Simulation summary

formula & space group & case & measured & functional & remark & result \\
\hline
GaAlNP & No. 25 & (001) biaxial strain, ε = -1% & - & GGA-PBEsol & - & lattice constant a 3.453 Å; lattice constant b 3.495 Å; lattice constant c 4.951 Å; density 3.938 g/cm³; mean distance to the nearest neighbour 2.056 Å; shortest distance from Ga to its first shell of neighbours 2.052 Å \\
LiCrGe$_3$O$_8$ & No. 7 & - & - & r²SCAN & - & net magnetic moment 0.23 μB per atom \\
tetragonal CuZr$_2$ & - & - & volume = 19.33 Å³/atom (diffraction) & EAM (force field) & doubtful: it relaxed to a cell whose proportions differ from the given one's by over 8% & volume 18.4 Å³ per atom \\
CaSc$_2$Si$_2$O$_8$ & No. 165 & - & - & GGA-PBE & - & density 2.692 g/cm³; mean distance to the nearest neighbour 1.748 Å; lattice constant a 5.378 Å; lattice constant c 15.47 Å; mean distance from the Sc site to its 4 nearest neighbours 1.998 Å \\
LaBiAl$_2$O$_6$ & No. 164 & - & - & GGA-PBEsol & - & mean electron effective mass 0.46 electron masses \\
NaMgF3 & Pm-3m & - & NaMgF3 (perovskite, Pnma): bulk modulus = 75.7 GPa (298 K, adiabatic, Voigt-Reuss-Hill average) & PET-MAD-S 1.6 (machine-learned potential) & - & bulk modulus 80 GPa \\
YCd$_4$SbO$_4$ & No. 123 & - & - & LDA & - & volume 17.2 Å³ per atom \\
RuCuAl & Fmmm & +2.4% uniaxial strain along [001] & - & GGA-PBEsol & - & volume 13.4 Å³ per atom \\
TlNiPO$_4$ & No. 15 & - & - & PBE+U & - & largest spin moment on one atom 1.790 μB \\
Ti3Cr2N5 & C2/m & +0.8% biaxial strain in the (010) plane & - & rVV10 & - & density of states within about 0.2 eV of the Fermi level 0.394 states/eV per atom; spin polarisation near the Fermi level -16.87 %; largest spin moment on one atom 2.151 μB \\
T′-phase La$_2$CuO$_4$ & - & - & - & revTPSS & doubtful & density of states within about 0.2 eV of the Fermi level 0.107 states/eV per atom \\
Sn$_3$C$_3$Si$_2$ & No. 156 & - & - & PET-MAD-S 1.6 (machine-learned potential) & - & bulk modulus 116 GPa \\